Computed values

Calculations on a PtSr₄O₆(101̄1) slab [R3̄c] (terminated by Sr over O, from the bulk band edges) with HSE06 yield an ionization energy of 4.66 eV. With HSE06, we obtain for a TiCu₄Te₄(001) slab [I4̄2m] (terminated by Cu over 2 Te, from the bulk band edges) an ionization energy of 4.58 eV. With r2SCAN, we obtain for a HfCuTlS₃(011) slab [Cmcm] (terminated by Cu over S, from the bulk band edges) an ionization energy of 5.16 eV. Calculations on a half-Heusler BiPdY(111) slab (terminated by Bi over Pd, from the bulk band edges) with r2SCAN yield an ionization energy of 4.69 eV. With r2SCAN+rVV10, we obtain for a Ba₂GeSe₂S₂(101̄) slab [P2₁/m] (terminated by Ba over S, from the bulk band edges) an ionization energy of 4.17 eV. With r2SCAN+rVV10, we obtain for a Ba₂SiSe₄(011) slab [P2₁/m] (terminated by Ba over 2 Se, from the bulk band edges) an ionization energy of 4.74 eV. With HSE06, we obtain for the (001) surface of K2Y4Cu4Se9 [C2/m] (ending in Cu over Se, from the bulk band edges) an ionization energy of 5.31 eV. Calculations on a SnCaSr₂Te₄(101̄) slab [P2/m] (terminated by SrCaTe₂ over SrSnTe₂, from the bulk band edges) with HSE06 yield an ionization energy of 4.41 eV. With r2SCAN, we obtain for a Pd₃CaBa₂O₆(111) slab [Fmmm] (terminated by O over CaPdO, from the bulk band edges) an ionization energy of 4.58 eV. With HSE06, we obtain for the (001) surface of LiLa2HO3 [Immm] (ending in O over La, from the bulk band edges) an ionization energy of 4.75 eV. Calculations on a W₂AgYO₈(010) slab [C2/m] (terminated by Y over 2 O and W, from the bulk band edges) with HSE06 yield an ionization energy of 6.04 eV. With HSE06, we obtain for the (110) surface of FeSi-type OsSi [P213] (ending in Si over OsSi, from the bulk band edges) an ionization energy of 5.48 eV. Calculations on a Ta₂Mg₃O₈(001) slab [C2/c] (terminated by Mg over O, from the bulk band edges) with r2SCAN yield an ionization energy of 7.75 eV. With r2SCAN+rVV10, we obtain for a MnF₅(021) slab [P2₁] (terminated by F (out of MnF₄) over half a plane of F, half a plane of F, Mn (out of MnF), half a plane of F and F, from the bulk band edges) (remark: The electron affinity lies outside the usual range, so it may be wrong) an ionization energy of 9.88 eV. With HSE06, we obtain for the (001) surface of K6Co2O7 [P21/c] (ending in O over K and CoO, from the bulk band edges) an ionization energy of 5.07 eV. Calculations on a SrLi₂GeS₄(101) slab [I4̄2m] (terminated by half a plane of Sr over S, from the bulk band edges) with r2SCAN yield an ionization energy of 4.76 eV. Calculations on a SnGeTe₂(101̄1) slab [R3̄m] (terminated by half a plane of Ge over Te, from the bulk band edges) with r2SCAN+rVV10 yield an ionization energy of 4.24 eV. Calculations on a Na₂KP₃O₉(100) slab [P1̄] (terminated by O over KO₂, from the bulk band edges) with r2SCAN yield an ionization energy of 7.10 eV. With r2SCAN+U+rVV10, we obtain for the (100) surface of RbCrI3 [C2/c] (ending in I over Rb, from the bulk band edges) an ionization energy of 4.69 eV. Calculations on the (100) surface of Ca5Ga6O14 [Cmc21] (ending in CaGa2O4 over 2 O, from the bulk band edges) with HSE06 yield an ionization energy of 7.77 eV. Calculations on a TaRhSr₄O₈(010) slab [Cmmm] (terminated by 2 O over 2 Sr, from the bulk band edges) with r2SCAN yield an ionization energy of 2.91 eV. Calculations on an AuAgSr₂O₄(010) slab [C2/m] (terminated by half a plane of Sr over O, from the bulk band edges) with r2SCAN yield an ionization energy of 2.49 eV. With HSE06, we obtain for a double perovskite CrCa₂SbO₆(101̄) slab (terminated by 2 O over O, from the bulk band edges) an ionization energy of 6.43 eV. With r2SCAN, we obtain for a tetragonal rutile SnO₂(110) slab (terminated by O over Sn₂O₂, from the bulk band edges) an ionization energy of 8.25 eV. In the lab, SnO2 (rutile, P42/mnm) shows an ionisation energy of 8.5 eV.